* InHfPd2 (Fm-3m, no. 225): r2SCAN plasma energy ħω_p 4.6 eV, vF,rms 0.51 ×10⁶ m/s, spin-summed density of states at the Fermi energy 0.55 per eV per atom, electron-phonon interaction constant λel-ph 0.85, transport electron-phonon coupling constant 1.04, median phonon energy weighted by α_tr²F(ω)/ω 6.5 meV [expt.: electron–phonon coupling constant 0.58 (polycrystal, by McMillan's formula, inverted McMillan formula from Tc and the Debye temperature)]
* Zn2Rh4MgGe (P4/mmm, no. 123): r2SCAN plasma energy ħω_p 5.7 eV, vF,rms 0.77 ×10⁶ m/s, spin-summed density of states at the Fermi energy 0.28 per eV per atom, electron-phonon interaction constant λel-ph 0.12, transport electron-phonon coupling constant 0.13, median phonon energy weighted by α_tr²F(ω)/ω 17 meV